First-principles data

Calculations on ordered CdS0.25Se0.25Te0.5 (Pm) with DFT (PBE) yield an atomic volume of 31.8 A^3/atom. With PET-OMat-S (machine-learned potential), we obtain for AlIrRuTi (P4mm) a lowest optical phonon frequency at Γ (imaginary shown as negative) of 138.1 cm-1. Calculations on CCl2P2Sr2 (C2/m) with PET-OMat-S+D3(BJ) (machine-learned potential) yield an atomic volume of 26.5 A^3/atom. Calculations on a two-dimensional (2D) nanosheet of bismuth(III) oxyiodide (BiOI) (+3% uniaxial strain along the shortest lattice vector, other dimensions fixed) with RPBE yield an ionization potential (IP) of 6.17 eV. With DFT (PBE), we obtain for TaNb4C5 (R-3m) (+3% biaxial strain in the (0001) plane) an atomic volume of 11.7 A^3/atom. Calculations on Ba4InNbO8 (C2/m) with MACE-MPA-0 (machine-learned potential) yield an incompressibility of 96 GPa. Calculations on MnO4Tl6 (P6_3mc) with r2SCAN meta-GGA yield a calculated Eg sampled on the k-grid (possibly larger than the full-zone gap, set to 0 when less than 0.1 eV) of 0.77 eV. Calculations on Ga5N6Sc (R3) with DFT (PBEsol) yield an effective mass of electrons of 0.21 m0. Calculations on Fe9PtNi2 (P4/mmm) with EAM (force field) (remark: doubtful: it relaxed to a cell whose proportions differ from the given one's by over 8%) yield an incompressibility of 177 GPa. Calculations on HfN8Si5 (I-4) with HSE06 hybrid DFT yield a calculated min. direct gap of 4.726 eV. Calculations on NiPdSi2 (Pmn2_1) with r2SCAN meta-GGA yield a heat of formation of -0.45 eV per atom. With MACE-MPA-0 (machine-learned potential), we obtain for MgZnO2 (R-3m) (-1.5% biaxial strain in the (0001) plane) an atomic volume of 9.7 A^3/atom. Calculations on CsGaTe2 (C2/c) (ε_biax = -1% in the (010) plane) with DFT (PBEsol) yield an atomic volume of 38.1 A^3/atom. In experiments on unstrained CsGaTe2 (C2/c), the volume is 38.40 Å³/atom (diffraction). Calculations on CrMoN2 (P-3m1) (ε_biax = -1% in the (10-10) plane) with DFT (PBEsol) (remark: doubtful) yield a N(E) within ~0.2 eV of EF of 0.658 states/eV per atom and a mean carrier speed at the Fermi energy of 4.427 10⁵ m/s. With DFT (PBEsol), we obtain for potassium orthotungstate (K2WO4) (C2/m) (at a pressure of 3 GPa) an effective mass of electrons of 0.57 m0. With HSE06 hybrid DFT, we obtain for InGa3P4 (R3m) (-3% biaxial strain in the (0001) plane) a calculated band gap of 1.60 eV.